Computed values

At the RPBE level, Pd2 Rh1 (No. 164) (remark: on (0001)) shows a potential of zero charge (RPBE) of 0.13 V and a Cdl (RPBE) of 16.7 μF/cm².

According to r²SCAN+rVV10, Mg2GeSe4 (Pnma) has a shear modulus G of 26 GPa and a Young's modulus of elasticity of 67 GPa.

According to HSE06, as a correction to r²SCAN+rVV10, Mg2 S3 Zn1(0 1 0) (No. 9) (atoms: as cut, against: GaAs) has an ionisation potential at the HSE06 level of 6.18 eV and a HSE06 electron affinity of 2.02 eV.

According to r²SCAN+U, Br1 F4 K1 (No. 140) has a shear modulus G of 9 GPa and a Young's modulus of elasticity of 23 GPa.

According to r2SCAN meta-GGA, In24 S36 Si11 V1 (No. 1) (remark: the magnetic order is undecided) has a total magnetic moment per atom of 0.01 μB per atom.

At the HSE06 hybrid DFT level, Ga7AlSb8 (F-43m) shows a theoretical bandgap of 0.84 eV.

At the r2SCAN meta-GGA level, a neutral Ta vacancy in TaWN (P4/nmm) (Ta-rich) shows an E_form of 2.08 eV.

According to r2SCAN meta-GGA, Tl2HgSiTe4 (I-42m) has an average volume per atom of 32.7 A^3/atom.

According to HSE06 hybrid DFT, GdInO3 (P63cm) has an enthalpy of formation of -2.60 eV/atom.

At the r²SCANh level, GdFeO3-type BaZrS3 shows a theoretical bandgap of 1.88 eV. Measurements on it find a band gap of 1.92 eV (single crystal, 295 K, band-to-band photoluminescence).

At the r²SCAN+rVV10 level, Mg2CdTeSe2 (Imm2) shows a mass density of 4.28 g/cm³, an E_compound − E_competing phases of 64 meV per atom and a crystal binding energy relative to isolated atoms of 3.23 eV/atom.

At the r2SCAN meta-GGA level, Sc2PtSi (Amm2) shows a total magnetic moment per atom of 0.00 μB per atom.

According to r²SCAN+rVV10, 1T'-TaTe2 (No. 12) has a total magnetic moment per atom of 0.00 μB per atom.

According to the study of adsorption in HSE06+D4 (starting from r²SCAN's structures), Cu2 O2 Pb1(0 0 1) (No. 15) has a CO adsorption energy (HSE06+D4) of -0.49 eV.

According to the study of adsorption in HSE06 (starting from r²SCAN's structures), Co2 Hf4 In5(1 0 -1) (No. 10) has a HSE06 adsorption energy of O of -1.715 eV.

According to r2SCAN meta-GGA, the (112) surface of CaPdIn5 (P4/mmm) has a surface energy σ of 0.66 J/m².

According to r2SCAN meta-GGA, N3 Sc2 Y1 (No. 164) has a mass density of 4.91 g/cm³, an E_compound − E_competing phases of 55 meV per atom and a crystal binding energy relative to isolated atoms of 6.47 eV/atom.

According to r2SCAN meta-GGA, Ag1 Al1 Cd1 Te3 (No. 8) has a total magnetic moment per atom of 0.00 μB per atom.

At the r²SCAN+U level, a neutral O vacancy defect (Vac_O) in Ca8 Na1 O50 Si10 Sm1 Ti10 (No. 1) (in the oxygen-rich limit) shows an E_form of 5.46 eV.

At the a search for surface states (r²SCAN) level, Mg2 O4 Sn1 (No. 55) shows a theoretical Eg(surface, semilocal) of 3.73 eV.

According to r²SCAN+rVV10, MgZn2Se3 (Imm2) has a mass density of 4.60 g/cm³, an E_compound − E_competing phases of 20 meV per atom and a crystal binding energy relative to isolated atoms of 3.24 eV/atom.

According to r²SCAN+U+rVV10, Ba2CuScO4 (P4/mmm) has a bulk modulus B of 100 GPa.

According to the study of doping limits (r²SCAN+rVV10, against HSE06's band edges), Ba1 In4 Te7 (No. 31) has an EC − EF at the n-type doping limit of 0.445 eV.

According to r²SCAN+rVV10, S3 Sc2 (No. 70) has a mass density of 2.94 g/cm³ and a crystal binding energy relative to isolated atoms of 5.75 eV/atom. Measurements on S3 Sc2 (Fddd) find a density of 2.91 g/cm³ (orthorhombic, 298 K) and a cohesive energy of 5.71 eV per atom (heats of formation).